| compound | space group | system | experimental value | functional | remark | result |
|---|---|---|---|---|---|---|
| ordered W0.5Mo0.5N | P-3m1, no. 164 | under biaxial strain of -1% in the (0001) plane | - | DFT (PBEsol) | doubtful: the k-mesh, or the interpolation on it, may be too coarse | DOS within ~0.2 eV of EF 0.457 states/eV per atom |
| InAlPSb | Pmm2, no. 25 | lattice parameters set to GaAlPSb values | - | DFT (PBE) | without LO-TO splitting | maximum zone-center phonon frequency (no LO-TO splitting) 419 1/cm |
| intermetallic MnFe3 | Pm-3m, no. 221 | - | - | MEAM (force field) | without LO-TO splitting | maximum zone-center phonon frequency (no LO-TO splitting) 218 1/cm |
| lanthanum scandium oxide LaScO3 | P3m1, no. 156 | - | LaScO3 (perovskite, Pnma): density 5.786 g/cm³ (from unit-cell volume) | DFT (r2SCAN) | - | density 5.544 g/cc; mean nearest-neighbor separation 2.195 Å; a 3.697 Å; cell parameter along the c axis 5.866 Å; mean distance d_avg of the 4 nearest atoms from the Sc site 2.109 Å |
| ordered In0.5Ga1.5O3 | R3, no. 146 | - | In0.5Ga1.5O3 (alloy, monoclinic beta-Ga2O3 type (dominant), C2/m): band gap 4.55 eV (film) | HSE06@PBE | - | calculated minimum vertical band gap 4.175 eV |
| tantalum niobium carbide TaNb2C3 | Amm2, no. 38 | - | - | PET-OMat-S (machine-learned potential) | - | lowest Γ-point phonon frequency excluding acoustic modes (imaginary reported as negative) 72.21 1/cm |
| Ga8Te3Se3S2 | Cm | +3% uniaxial strain along [010] | - | SevenNet-0+D3(BJ) (machine-learned potential) | - | ΔE vs. the undeformed cell 3.759 meV per atom; uniaxial stress (tension positive) 1.519 GPa |
| gallium telluride GaTe | - | nanosheet, -1% in-plane biaxial strain | - | DFT (PBEsol) | - | ionization potential (IP) 4.93 eV |
| ordered W0.5Mo0.5 | Cmmm, no. 65 | under biaxial strain of +0.75% in the (010) plane | - | EAM (force field) | without LO-TO splitting | maximum zone-center phonon frequency (no LO-TO splitting) 260 1/cm |
| calcium chromium manganese oxide Ca3CrMnO6 | R-3c, no. 167 | - | - | PBE+U | - | largest local magnetic moment (spin contribution) 4.240 Bohr magnetons |
| zinc chromium telluride ZnCrTe2 | Pmmm, no. 47 | - | - | MACE-MPA-0 (machine-learned potential) | not the ground state | bulk modulus 56 GPa |
| VW3MoC4N | Cm, no. 8 | under uniaxial strain of +0.75% in the [100] direction | - | MACE-MPA-0 (machine-learned potential) | - | ΔE vs. the undeformed cell 0.910 meV per atom; uniaxial stress (tension positive) 3.880 GPa |
| Na6SbBi | P-6m2, no. 187 | - | - | PET-MAD-S 1.6 (machine-learned potential) | - | enthalpy of formation -0.54 eV/atom |
| ordered Ge0.375Si0.625 | Pmm2, no. 25 | - | - | PET-OMat-S (machine-learned potential) | - | bulk modulus 74 GPa |
| chromium tungsten tantalum carbide Cr2WTa3C6 | P3, no. 143 | - | - | DFT (LDA) | - | DOS within ~0.4 eV of EF 0.427 states/eV per atom |
| ZrGeO4 | P21/c, no. 14 | - | ZrGeO4 (I41/a): bulk modulus 238 GPa | rigid-ion Morse (force field) | - | bulk modulus 264 GPa |
| B12PbSn | P4/mmm, no. 123 | P = 12 GPa | - | GLLB-SC | - | calculated band-gap energy 1.48 eV |
| intermetallic La2Rh2Cd | P4/mbm, no. 127 | - | - | DFT (r2SCAN) | - | enthalpy of formation -0.68 eV/atom |
| tin tungsten oxide SnWO5 | Amm2, no. 38 | +2% (010) biaxial strain, out-of-plane dimension fixed | - | DFT (PBEsol) | - | ΔE vs. the undeformed cell 15.53 meV per atom; direction-averaged in-plane stress σip (positive for tension) 8.449 GPa |
| manganese nickel oxide MnNi2O3 | P-3m1, no. 164 | lattice parameters set to CuNi2O3 values | - | DFT (PBE) | - | DOS within ~0.2 eV of EF 0.763 states/eV per atom; spin polarization near the Fermi level -1.16 %; largest local magnetic moment (spin contribution) 4.010 Bohr magnetons |
| SnSiGe2 | P-4m2 | -1% biaxial strain in the (001) plane | - | RPBE | - | ΔE vs. the undeformed cell 1.700 meV per atom; direction-averaged in-plane stress σip (positive for tension) -1.045 GPa |
| hafnium cobalt iridium silicide HfCoIrSi2 | Cmme, no. 67 | - | - | DFT (r2SCAN) | - | enthalpy of formation -0.81 eV/atom |
| tantalum molybdenum sulfide TaMoS4 | P-6m2, no. 187 | - | - | DFT (LDA) | - | DOS within ~0.2 eV of EF 0.397 states/eV per atom |
| manganese platinum telluride MnPtTe2 | Pmma, no. 51 | under uniaxial strain of +1% in the [100] direction | - | DFT (PBEsol) | - | longest Mn–X distance (X = first-shell neighbor) 2.785 Å; mean transverse strain ε_trans -0.238 % |